AgUVO6 (P21/c): theory against experiment

### Volume
| source | value | notes |
|---|---|---|
| r2SCAN+rVV10 | 13.76 Å³/atom | calculated |
| DFT-r2SCAN | 14.58 Å³/atom | calculated |
| r2SCAN+U | 14.55 Å³/atom | calculated |
| lab | 14.01 Å³/atom | diffraction |